cubic CaTiO₃ [Pm-3m], in the unit cell of SrTiO₃ by MACE-MPA-0 (machine-learned potential) -> bulk modulus K 152 GPa [measured: unstrained CaTiO3 (perovskite, Pnma): bulk modulus 177 GPa (adiabatic)]
HfWSiC [Pmmm] by PBE -> bulk modulus K 175 GPa
cubic YAl₂ [Fd-3m] by r2SCAN -> bulk modulus K 85 GPa [measured: bulk modulus 80 GPa]
orthorhombic LiBiPCl [Pmn2₁] by PET-MAD-S 1.6 (machine-learned potential) -> bulk modulus K 22 GPa
Hf2MoSi6 [I4/mmm] by MACE-MPA-0 (machine-learned potential) -> bulk modulus K 153 GPa
SiGe [P63/mmc] by GFN1-xTB (tight binding) -> bulk modulus K 104 GPa
Pt2ZnAg [P4/mmm] by MACE-MPA-0 (machine-learned potential) -> bulk modulus K 153 GPa
monoclinic Mg₃Zn₂Se₅ [C2/m] by MACE-MPA-0 (machine-learned potential) -> bulk modulus K 65 GPa
tetragonal CoNi₂Ge₆ [I4/mmm] by PBE -> bulk modulus K 105 GPa
orthorhombic Hg₅Se₄Te [Imm2] by PET-OMAD-S (machine-learned potential) -> bulk modulus K 46 GPa
orthorhombic InAlPSb [Pmm2], in the unit cell of InGaPSb by PBE -> bulk modulus K 52 GPa
tetragonal BiOCl [P4/nmm] by PBE+D3(BJ) -> bulk modulus K 59 GPa [measured: BiOCl (P4/nmm): bulk modulus 54 GPa (nanostructure, high-pressure X-ray diffraction)]
In2GaAlSe6 [P-6m2] by PBEsol -> bulk modulus K 64 GPa
wurtzite InP [P63mc] by PBE+D3(BJ) -> bulk modulus K 64 GPa [measured: InP (F-43m): bulk modulus 72.9 GPa]
cubic Sc₃BSn [Pm-3m] by MACE-MPA-0 (machine-learned potential) -> bulk modulus K 71 GPa
orthorhombic HfTeO₄ [Cmmm] by SevenNet-l3i5 (machine-learned potential) -> bulk modulus K 158 GPa